hybrid DFT (HSE06) predicts that trigonal As2 Cd2 Ra1 (P-3m1, no. 164) has a calculated lowest direct bandgap of 0.71 eV. hybrid DFT (HSE06) predicts that monoclinic Al2 Cu1 Li1 O8 Zn4 (Pm, no. 6) has a calculated lowest direct bandgap of 2.41 eV. r2SCAN0 predicts that tetragonal F3 N1 Y2 (I-42d, no. 122) has a calculated lowest direct bandgap of 5.92 eV, a calculated band gap with SOC of 5.62 eV, a mass density of 5.10 g/cm³ and a ΔE vs. competing phases of 63 meV atom⁻¹. hybrid DFT (HSE06) predicts that SrSi2S5 (R-3c) has a calculated lowest direct bandgap of 3.79 eV and a calculated band gap with SOC of 3.79 eV. hybrid DFT (HSE06) gives 6H-AlN (P63mc) a calculated lowest direct bandgap of 5.56 eV. When AlN (F-43m) is measured, the smallest direct gap is 5.93 eV (film, spectroscopic ellipsometry). HSE06+D3 gives orthorhombic Bi1 K1 Mg2 Te1 (Pnma, no. 62) a calculated lowest direct bandgap of 1.49 eV. hybrid DFT (HSE06) gives orthorhombic F3 Sb1 (Ama2, no. 40) a calculated lowest direct bandgap of 6.11 eV and a calculated band gap with SOC of 5.61 eV. When it is measured, the optical gap is 4.3 eV (UV-vis-NIR absorption edge). DFT (r2SCAN) gives wurtzite CdO (P63mc) a calculated lowest direct bandgap of 0.18 eV. Measurements on CdO (cubic, Fm-3m) find a smallest direct gap of 2.27 eV. hybrid DFT (HSE06) gives In2Si2O7 (C2/m) a calculated lowest direct bandgap of 4.79 eV and a calculated band gap with SOC of 4.72 eV. hybrid DFT (HSE06) predicts that monoclinic Hg2 In8 S13 Se3 Sn1 (Cm, no. 8) has a calculated lowest direct bandgap of 1.11 eV. hybrid DFT (HSE06) predicts that Gd3LuTi4O14 (C2) has a calculated lowest direct bandgap of 4.64 eV. hybrid DFT (HSE06) gives cubic Li2 Mg1 O8 Ti3 (P213, no. 198) a calculated lowest direct bandgap of 5.09 eV. DFT (r2SCAN) gives orthorhombic Cu1 K1 O3 Rb4 (Immm, no. 71) a calculated lowest direct bandgap of 1.50 eV and a calculated band gap with SOC of 1.47 eV. hybrid DFT (HSE06) gives monoclinic Cs1 Cu1 Nd2 Se4 (C2/m, no. 12) (remark: 4f levels left out) a calculated lowest direct bandgap of 0.65 eV. hybrid DFT (HSE06) gives GaAlAs2O8 (P-31m) a calculated lowest direct bandgap of 3.95 eV and a calculated band gap with SOC of 3.95 eV. hybrid DFT (HSE06) gives tetragonal O2 S1 Se1 Zr2 (P4/nmm, no. 129) a calculated lowest direct bandgap of 1.35 eV. hybrid DFT (HSE06) predicts that VO(NO3)3 (P21/c) has a calculated lowest direct bandgap of 4.78 eV. hybrid DFT (HSE06) gives orthorhombic Ag1 Cs1 La2 Se4 (Cmcm, no. 63) a calculated lowest direct bandgap of 2.17 eV and a calculated band gap with SOC of 2.04 eV. hybrid DFT (HSE06) predicts that monoclinic O2 Ti1 (C2/m, no. 12) has a calculated lowest direct bandgap of 3.89 eV. Experiment gives O2 Ti1 (anatase, I41/amd) a smallest direct gap of 3.98 eV (experiment quoted from earlier work). DFT (r2SCAN) gives rhombohedral Cd1 La3 Li1 O6 (R-3c, no. 167) a calculated lowest direct bandgap of 3.51 eV. DFT (r2SCAN) gives orthorhombic Al1 As1 O4 (Cmmm, no. 65) a calculated lowest direct bandgap of 2.32 eV. hybrid DFT (HSE06) gives monoclinic Cs1 Cu1 Hf1 Se3 (P21/m, no. 11) a calculated lowest direct bandgap of 1.29 eV, a calculated band gap with SOC of 1.23 eV, a mass density of 6.05 g/cm³ and a ΔE vs. competing phases of -18 meV atom⁻¹. In the lab, Cs1 Cu1 Hf1 Se3 (Cmcm) shows a band gap of 1.2 eV (powder, diffuse reflectance). hybrid DFT (HSE06) predicts that orthorhombic O5 Sn1 Zr2 (Pca21, no. 29) has a calculated lowest direct bandgap of 3.26 eV, a calculated band gap with SOC of 3.06 eV, a mass density of 6.12 g/cm³ and a ΔE vs. competing phases of 44 meV atom⁻¹. hybrid DFT (HSE06) predicts that monoclinic Cu1 Ge1 P3 Si1 (Cm, no. 8) has a calculated lowest direct bandgap of 0.43 eV and a calculated band gap with SOC of 0.37 eV. hybrid DFT (HSE06) predicts that orthorhombic Al2 Se1 Te2 (Cmc21, no. 36) has a calculated lowest direct bandgap of 2.47 eV and a calculated band gap with SOC of 2.36 eV. DFT (r2SCAN) predicts that tetragonal Ge2 O10 Ru3 (P-421m, no. 113) has a calculated lowest direct bandgap of 0.31 eV. hybrid DFT (HSE06) gives tetragonal O6 Rb1 Ti2 Y1 (P4/mmm, no. 123) a calculated lowest direct bandgap of 4.29 eV. hybrid DFT (HSE06) gives monoclinic Al1 S3 Si1 (C2/m, no. 12) a calculated lowest direct bandgap of 3.66 eV. hybrid DFT (HSE06) predicts that trigonal Mo1 S2 Se2 W1 (P3m1, no. 156) has a calculated lowest direct bandgap of 1.80 eV and a calculated band gap with SOC of 1.31 eV. As measured, Mo1 S2 Se2 W1 (alloy, P63/mmc) has an optical gap of 1.74 eV (nanostructure, UV-Vis absorbance). hybrid DFT (HSE06) predicts that Mg10Ni3O16 (C2/m) has a calculated lowest direct bandgap of 3.18 eV, a mass density of 3.95 g/cm³ and a ΔE vs. competing phases of 47 meV atom⁻¹. hybrid DFT (HSE06) predicts that FeTi2O5 (Cmcm) has a calculated lowest direct bandgap of 1.82 eV. hybrid DFT (HSE06) gives orthorhombic Hf1 Pb2 S4 (Pbam, no. 55) a calculated lowest direct bandgap of 1.86 eV.